Computed values

crystal & space group & system & theory & result & experimental value \\
\hline
Au$_2$RhY & #139 & - & DFT-r2SCAN & formation energy -0.70 eV/atom & - \\
V$_2$CIn & #194 & - & DFT-PBEsol & computed energy gap 0.00 eV & - \\
AgCoTe$_4$ & #10 & - & PBEsol+DMFT & max. long-lived d moment (PM state) 0.123 μB; largest instantaneous d-electron local moment 1.353 μB; quasiparticle mass enhancement factor m*/m$_b$ 1.114 & - \\
Cd$_2$AsI & #122 & - & PET-OMAD-S (machine-learned potential) & elastic stiffness constant C$_{44}$ 14.65 GPa; ν$_H$ 0.353; isotropic aggregate V$_P$ 2.941 km/s; transverse acoustic velocity v$_T$ in polycrystalline form 1.402 km/s; Debye temperature (elastic) 146.3 K & - \\
LaK$_2$RbBr$_6$ & #146 & -1% biaxial strain in the (0001) plane & DFT-r2SCAN & strain energy 0.480 meV atom⁻¹; mean in-plane stress σ$_∥$ (positive = tensile) -0.183 GPa & - \\
AlGaSc$_2$N$_4$ & #12 & at 2 GPa & PET-OMat-S+D3(BJ) (machine-learned potential) & volume per atom 10.0 Å³/atom & - \\
Sr2CaSbBrCl2 & P4/mmm & - & DFT-PBEsol & elastic stiffness constant C$_{33}$ 90.22 GPa; elastic stiffness constant C$_{44}$ 13.12 GPa; highest zone-center phonon frequency of the computed cell 243.7 cm-1; ν$_H$ 0.242; isotropic aggregate V$_P$ 4.039 km/s; transverse acoustic velocity v$_T$ in polycrystalline form 2.357 km/s & - \\
PbLi$_2$GeSeS$_3$ & #8 & - & DFT-r2SCAN & formation energy -0.94 eV/atom & - \\
GaPtHf & #187 & - & DFT-r2SCAN & volume per atom 16.8 Å³/atom & - \\
SnGa$_2$PdCa & #107 & - & DFT-HSE06 & density of states N(E) averaged over approximately E$_F$ ± 0.2 eV 0.248 states/eV per atom & - \\
Ga$_2$BP$_3$ & #156 & +1.2% uniaxial strain along [0001] & B3LYP & computed energy gap 2.15 eV & - \\
SnAlTi$_4$C$_2$ & #187 & - & r2SCAN+SOC & volume per atom 14.4 Å³/atom & - \\
AlB$_4$N$_5$ & #119 & - & DFT-r2SCAN & CBM effective mass 0.49 m0 & - \\
Cu$_4$Ti$_3$ & #139 & +1% uniaxial strain along [001] & DFT-PBEsol & volume per atom 13.5 Å³/atom & unstrained Cu4Ti3 (I4/mmm): volume 13.86 Å³/atom (diffraction) \\
Li$_3$Cl$_2$At & #44 & -2.4% biaxial strain in the (001) plane & DFT-r2SCAN & unit-cell parameter a 4.122 Å; lattice parameter b 12.34 Å; cell parameter along the c axis 5.830 Å; crystal density 3.377 g/cm^3; mean distance to the closest neighbouring atom 2.448 Å; minimum first-shell distance around Li 2.372 Å & - \\
AlY$_2$Si$_2$ & #71 & - & PET-OMat-S (machine-learned potential) & formation energy -0.74 eV/atom & - \\